Computed values

Formula & Symmetry & System & Functional & Remark & Result & experiment \\
\hline
RhCuAl$_{2}$ & Fm$\bar{3}$m & neutral rhodium vacancy, 32-atom cell, from the pure elements & PBEsol & - & defect formation energy 2.12 eV & - \\
NaLi3Au4Br8 & R-3m & - & PET-OMat-S (machine-learned potential) & - & volume 30.0 Å³/atom & - \\
CuCNS & P63mc & Pb substituting for Cu, 1 in 8 & DD-RSH-CAM & - & calculated gap between filled and empty levels 1.823 eV; net spin moment of the cell 1 μB; largest spin moment on one atom 0.180 μB & - \\
ordered Si$_{1.5}$Ge$_{0.5}$C & Pmn2$_{1}$ & (100) facet, 6.2 Å film & LDA & - & ionization energy 4.94 eV & - \\
CaYLuO4 & Cmc21 & - & r2SCAN & - & mean electron mass 0.76 m_e & - \\
Sc$_{6}$S$_{2}$Se & C2/m & - & PET-MAD-S 1.6 (machine-learned potential) & - & elastic Debye temperature 395.7 K & - \\
antiperovskite Fe$_{3}$NiN & - & - & TM & - & volume 10.5 Å³/atom & - \\
epsilon-Fe$_{5}$Al$_{8}$ & - & palladium substitutional on aluminum (12-fold site), 1 in 16 & PBEsol & - & substitution energy -0.34 eV & - \\
Pd$_{3}$AuZn$_{4}$ & P4/mmm & (110) facet, 4.1 Å film & PET-OMat-S (machine-learned potential) & - & surface energy 1.08 J/m2 & - \\
Sc6BiO12 & R-3 & neutral Bi interstitial, 38-atom cell & rMS-RPBEl & doubtful: the average over energy may be far from the value at the Fermi level itself, and can even change the other way & density of states within about 0.4 eV of the Fermi level 0.072 states/eV per atom & - \\
La$_{3}$Zn$_{2}$Ga & Cmmm & (100) facet, 10.5 Å film & PBEsol & - & surface energy 0.85 J/m2 & - \\
BeZn$_{2}$CdSeTe$_{3}$ & Cm & - & SG4 & - & mean electron mass 0.14 m_e & - \\
ICl (iodine monochloride) & Cm & neutral chlorine vacancy (1-fold site), 32-atom cell & rVV10 & - & net spin moment of the cell 0.999 μB; largest spin moment on one atom 0.261 μB & - \\
Zr$_{2}$V$_{3}$Pt & P6$_{3}$/mmc & neutral vanadium antisite on the zirconium site, 36-atom cell, from the pure elements & MACE-MPA-0 (machine-learned potential) & - & defect formation energy 0.74 eV & - \\
Hf$_{2}$Ti$_{3}$CN$_{4}$ & I4mm & (110) facet, 8.7 Å film & HSE06 & - & work function 2.45 eV & - \\
HPN2 & P212121 & (100) surface, 9.3 Å film & PET-OMat-S (machine-learned potential) & - & surface energy 1.91 J/m2 & - \\
Ba$_{4}$Hf$_{3}$S$_{10}$ & I4/mmm & indium substitutional on hafnium (site 2 of 2), 1 in 6 & mBEEF & doubtful: the moment doesn't fit the electron count, so bands are partly filled on this k-mesh & calculated widest gap near the Fermi level 1.053 eV; calculated gap between filled and empty levels 0.000 eV & - \\
ordered GaAs$_{0.8}$Sb$_{0.2}$ & I$\bar{4}$ & (100) facet, 4.5 Å film & r2SCAN+D3(BJ)-ATM & doubtful & work function 4.65 eV & - \\
Rb$_{2}$CaCdF$_{6}$ & Fm$\bar{3}$m & neutral helium at an interstitial site, 40-atom cell, from the pure elements & PBEsol & - & defect formation energy 0.46 eV & - \\
Y6CSe3S2 & C2/m & (100) surface, 9.5 Å film & SCAN+rVV10 & - & calculated band gap 0.00 eV & - \\
Co2PtRh12 & I4/m & - & r2SCAN & - & density 12.64 g/cm³; mean distance to the nearest neighbour 2.631 Å; lattice constant a 5.978 Å; lattice constant c 11.38 Å; mean distance from Pt to its 12 nearest neighbours 2.703 Å; mean distance from Co to its 12 nearest neighbours 2.659 Å & - \\
CoPt$_{2}$ & P$\bar{6}$2m & nickel substitutional on platinum (12-fold site), 1 in 18 & HSE06 & - & density of states within about 0.4 eV of the Fermi level 0.330 states/eV per atom; spin polarisation near the Fermi level -21.93 %; net spin moment of the cell 26.67 μB; largest spin moment on one atom 2.531 μB & - \\
Ni$_{5}$Al$_{2}$Ge & C2/m & silicon substitutional on germanium, 1 in 4 & PET-OMat-S (machine-learned potential) & - & substitution energy -0.53 eV & - \\
MoPt$_{2}$Se$_{2}$S$_{3}$Te & P1 & - & r2SCAN+rVV10 & - & density 7.325 g/cm³; mean distance to the nearest neighbour 2.400 Å; lattice constant a 6.074 Å; lattice constant b 6.231 Å; lattice constant c 6.294 Å; mean distance from Se to its 3 nearest neighbours 2.537 Å & - \\
Pt$_{2}$Al$_{3}$ & P$\bar{3}$m1 & iron substitutional on aluminum (6-fold site), 1 in 18 & PBEsol+DMFT & - & largest lasting moment of a d shell in the paramagnet 3.120 μB; largest instantaneous moment of a d shell 3.240 μB & - \\
LaYPS & R3m & neutral yttrium vacancy, 52-atom cell, from the pure elements & SevenNet-0 (machine-learned potential) & - & defect formation energy 3.44 eV & - \\
I (iodine) & Cmcm & - & LDA & - & calculated widest gap near the Fermi level 1.026 eV; calculated gap between filled and empty levels 1.026 eV & I (Cmce): band gap = 1.25 eV (bulk crystalline iodine) \\
LaOCl & P4/nmm & - & PBE0 & - & calculated band gap 6.36 eV & - \\
Y$_{2}$CoAl & P4/mmm & (110) facet, 4.8 Å film & PBEsol+SOC & doubtful: it includes the strain energy of another functional's geometry & surface energy 1.25 J/m2 & - \\
rutile titanium dioxide & P4$_{2}$/mnm & - & PBEsol & - & shear modulus (Hill average) 112.1 GPa; Young's modulus (Hill average) 289.1 GPa; elastic constant C11 278.1 GPa; elastic constant C12 195.5 GPa; elastic constant C13 162.1 GPa; elastic constant C33 500.0 GPa & shear modulus = 113.1 GPa (rutile), Young's modulus = 283 GPa (rutile, ceramic), C11 = 273 GPa (rutile, single crystal, 293 K), C12 = 177 GPa, C13 = 149 GPa (rutile, single crystal, 293 K), C33 = 483.95 GPa (rutile, single crystal, 298 K) \\
Ba3UAgS6 & R-3c & - & HLE16 & - & largest spin moment on one atom 1.941 μB & - \\
SrAuP & P$\bar{6}$m2 & silver substitutional on strontium (site 1 of 2), 1 in 12 & r2SCAN & - & substitution energy 3.40 eV & - \\